Computed values

Y2TiHf3Ir6 (Immm) by r2SCAN+SOC => density of states within about 0.4 eV of the Fermi energy 0.603 states/eV per atom
Pt5Rh (No. 65), lattice parameters set to RhRu5 values by DFT (PBEsol) => density of states within about 0.2 eV of the Fermi energy 1.566 states/eV per atom, Voigt–Reuss–Hill shear modulus 137.2 GPa, E_VRH 375.3 GPa, polycrystalline Poisson's ratio ν (Hill average) 0.368, polycrystalline longitudinal sound velocity 5.424 km s⁻¹, isotropic aggregate VS 2.481 km s⁻¹
Pt9CrTi2 (No. 123), biaxially strained by -3% in the (110) plane by DFT (r2SCAN) => magnetic moment 0.29 μB/atom
ZnCoBa2N (No. 123) by hybrid DFT (HSE06) (remark: without LO-TO splitting) => highest phonon wavenumber at q = 0 (without LO–TO splitting) 754 cm⁻¹
Al2RuTi (No. 216), +2.25% (111) biaxial strain, out-of-plane dimension fixed by DFT-LDA (remark: doubtful: the gap is so narrow that the bands may be inverted) => average electron effective mass 0.36 m₀
ZrHf3O8 (No. 115) by hybrid DFT (HSE06) => calculated direct band gap 6.081 eV
In2AlCu3Y3 (No. 40) by MACE-MPA-0 (machine-learned potential) => volume per atom 20.7 Å³/atom
CoLu (No. 63) by DFT (r2SCAN) => average Fermi velocity 1.875 10⁵ m/s
V (Im-3m) by AM05 => volume per atom 13.0 Å³/atom [experimental value: volume = 13.86 Å³/atom (diffraction)]
Ni6SnCo (No. 123) by DFT (r2SCAN) => D_calc 9.437 g cm⁻³, mean nearest-neighbour (NN) spacing 2.489 Å, lattice constant a 3.615 Å, length of lattice vector c 14.27 Å, avg. NN distance at the Co site (12 neighbors) 2.490 Å
Ga2S2Te (No. 109), -0.5% axial strain in the [100] direction by hybrid DFT (HSE06) (remark: doubtful: the cell may not be fully relaxed) => average electron effective mass 0.42 m₀
Pb2SnZnSe4 (Pm) by DFT (PBEsol) => volume per atom 31.2 Å³/atom
Au4Ti (No. 87), +3% [110] uniaxial strain, lateral dimensions fixed by DFT (PBEsol) => density of states within about 0.2 eV of the Fermi energy 0.669 states/eV per atom, ΔE vs. the undeformed cell 9.899 meV/atom, applied uniaxial stress (σ > 0 for tension) 6.120 GPa
MgCaC2N4 (No. 166) by PET-OMat-S (machine-learned potential) => lowest zone-center optical phonon frequency (negative if imaginary) 38.95 cm⁻¹
Cd3Sn2S3Se2 (No. 160) by DFT (r2SCAN) => average electron effective mass 0.64 m₀
CrIrTlO6 (No. 149) by PBEsol+U (remark: doubtful) => magnetic moment 0.14 μB/atom